Simulation summary

B3PW91 predicts that trigonal ordered Mg$_{0.5}$Cd$_{0.5}$S in #156 (-1% biaxial strain in the (10-10) plane) has a theoretical smallest direct gap of 3.363 eV. rev-vdW-DF2 gives tetragonal CuCoO$_4$ in #109 (on the lattice of IrCuO4) a density of states within about 0.4 eV of the Fermi level of 0.766 states/eV per atom, a spin polarisation near the Fermi level of -34.48 % and a largest spin moment on one atom of 0.921 μB. r²SCAN predicts that monoclinic ZnN$_6$ in #5 (-3% biaxial strain in the (001) plane) has a volume of 13.4 Å³ per atom. r²SCAN-L predicts that tetragonal Al$_5$Ti$_4$Pt in #83 (+2.4% uniaxial strain along [001], other dimensions held) has a density of states within about 0.2 eV of the Fermi level of 0.598 states/eV per atom, an energy relative to the unstrained cell of 3.938 meV/atom and a uniaxial stress, positive in tension of 3.714 GPa. PBEsol gives Sc3Rh2Pt in P4/mmm (remark: doubtful: the k-mesh, or the interpolation on it, may be too coarse) a density of states within about 0.2 eV of the Fermi level of 0.472 states/eV per atom. SOGGA predicts that hexagonal CdNa$_6$S$_4$ in #186 (on the lattice of Na6FeS4) has a theoretical band gap of 2.10 eV. In experiments on unstrained CdNa6S4 (P63mc), the band gap is 2.92 eV (diffuse reflectance). r²SCAN gives monoclinic W$_4$TiTa in #12 (-0.8% uniaxial strain along [010]) a density of states within about 0.2 eV of the Fermi level of 0.649 states/eV per atom, an energy relative to the unstrained cell of 1.105 meV/atom and a uniaxial stress, positive in tension of -2.741 GPa. SevenNet-l3i5 (machine-learned potential) gives trigonal Co$_9$Ni$_2$FeN$_3$ in #164 a volume of 10.3 Å³ per atom.